Computed values

Crystal; Space group; Case; Functional; Remark; Result; experiment
Pd2NiNb3Ti6; Cmmm, No. 65; under +1.12% shear between [100] and [001]; r2SCAN; without LO-TO splitting; highest phonon wavenumber at q = 0 (without LO–TO splitting) 265 cm⁻¹; -
Zr2RuHg; P4/mmm; on the lattice of Zr2RuZn; optB86b-vdW; -; "average DOS within approximately ±0.2 eV of the Fermi level 0.762 states/eV per atom; average band velocity magnitude at E_F 3.589 10⁵ m/s"; -
ZnAgAu2; P4/mmm, No. 123; -; MACE-MPA-0 (machine-learned potential); -; heat of formation -0.14 eV per atom; -
Ba3As2P4N8O6; P-1, No. 2; uniaxial ε_[001] = +2.4%, ε_⊥ = 0; r2SCAN; -; static k value 12.1; -
Ni3Sn; I4/mmm; -1% biaxial strain in the (110) plane; r2SCAN; -; V/N 12.4 Å3/atom; unstrained Ni3Sn (Fm-3m): volume 13.37 Å³/atom (diffraction)
Al2MgSe4; I-42m, No. 121; ε_biax = +3% in the (001) plane, all other strains zero; r2SCAN; -; static k value 7.6; -
MgNaBN2; I-4m2, No. 119; uniaxial strain ε = -2.25% along [001]; LDA; -; "average ε_∞ 3.091; n_∞ (orientational average) 1.758; refractive index difference n_e − n_o 0.231"; -
Al4SrS7; C2/c, No. 15; -; SevenNet-l3i5 (machine-learned potential); -; V/N 24.8 Å3/atom; -
NiFeZrSi2; I-4m2, No. 119; -; r2SCAN; -; average DOS within approximately ±0.2 eV of the Fermi level 0.497 states/eV per atom; -
lithium aluminum ditelluride; P-3m1, No. 164; -; r2SCAN; -; heat of formation -0.74 eV per atom; -
Hf2GePtS8; C2/m; -; HSE06; -; "density ρ 5.658 g/cc; mean NN distance 2.428 Å; lattice parameter a 12.21 Å; lattice constant b 7.276 Å; length of lattice vector c 7.011 Å; angle β between the conventional lattice vectors a and c 123.8 deg"; -
Ag5Zr; P-62m, No. 189; -; HSE06; -; heat of formation 0.03 eV per atom; -
Zn2MgO3; P3m1, No. 156; -; r2SCAN; -; "lattice parameter a 3.227 Å; length of lattice vector c 7.875 Å; density ρ 4.747 g/cc; mean NN distance 1.969 Å; d_min(O–first shell) 1.962 Å; longest O–X distance (X = first-shell neighbor) 1.983 Å"; -
CaSWO6; P3, No. 143; -; HSE06; -; "computed direct gap E_g,dir 4.497 eV; Hill-averaged shear modulus G_H 24.66 GPa; Young's modulus E in the Hill approximation 64.16 GPa; C11 105.2 GPa; C12 51.42 GPa; C13 32.11 GPa"; -
silicon(IV) bromide; I-42m, No. 121; 1 GPa; r2SCAN+D3(BJ); -; V/N 30.5 Å3/atom; SiBr4 (P21/c) at ambient pressure: volume 33.91 Å³/atom (147 K, diffraction)
K2HgBr3Cl; Cm; -; PBEsol; without LO-TO splitting; highest phonon wavenumber at q = 0 (without LO–TO splitting) 240 cm⁻¹; -
rhombohedral ZnIn2S4; R3m; +0.5% biaxial strain in the (0001) plane; HSE06+D3; -; wavenumber of the lowest-lying optical phonon at the Brillouin zone centre (negative if imaginary) 35.40 cm⁻¹; -
L12 AgPt3; -; uniaxial strain ε = +1% along [110]; HSE06; -; wavenumber of the lowest-lying optical phonon at the Brillouin zone centre (negative if imaginary) 122.1 cm⁻¹; -
WTl6O12; R-3, No. 148; -; r2SCAN; -; heat of formation -1.11 eV per atom; -
IrYP2; I-4m2, No. 119; -; PET-OMat-S (machine-learned potential); -; heat of formation -1.01 eV per atom; -
VWN; P2/m, No. 10; -; PBEsol; -; "average DOS within approximately ±0.2 eV of the Fermi level 0.537 states/eV per atom; Hill-averaged shear modulus G_H 112.3 GPa; Young's modulus E in the Hill approximation 301.2 GPa; Drude plasma energy ħω_p averaged over directions 3.091 eV; orientation-averaged ρλ product 15.82 10⁻¹⁶ Ω m²; Hill-averaged Poisson ratio 0.340"; -
Mg2HgO3; C2/c; -; r2SCAN; -; heat of formation -1.94 eV per atom; -
AuAgCuNa3C6; Cm, No. 8; -; PBEsol; -; heat of formation 0.40 eV per atom; -
YNi2SiAs; Fmm2; -; PBEsol+DMFT; -; "long-time d-shell moment in the paramagnet (maximum over sites) 0.054 μ_B; largest instantaneous d-electron local moment 0.967 μ_B; mass enhancement m*/m 1.169"; -
ZnAuNiSr; R3m, No. 160; same cell size and shape as SrNiCuZn; r2SCAN; -; wavenumber of the lowest-lying optical phonon at the Brillouin zone centre (negative if imaginary) 89.46 cm⁻¹; -
ZnZrGe2; P4/nmm, No. 129; -; PBEsol; -; incompressibility 117 GPa; -
La2ScInO; P4/mmm; -; MACE-MPA-0 (machine-learned potential); -; V/N 23.7 Å3/atom; -
LiSbS; P21/m, No. 11; -; MACE-MPA-0 (machine-learned potential); -; incompressibility 23 GPa; -
In2SeS; P3m1; -; r2SCAN+D3(BJ)-ATM; -; V/N 28.1 Å3/atom; -
Ag3TaS3Se; R3m; -; rMS-RPBEl; -; m_e* 0.50 m0; -
AgAlSnTe4; I-4; -; BEEF-vdW; -; heat of formation -0.27 eV per atom; -
Mg2OS; Pmmn, No. 59; ε_biax = +1.6% in the (001) plane, all other strains zero; DD-PBE0; -; computed direct gap E_g,dir 4.684 eV; -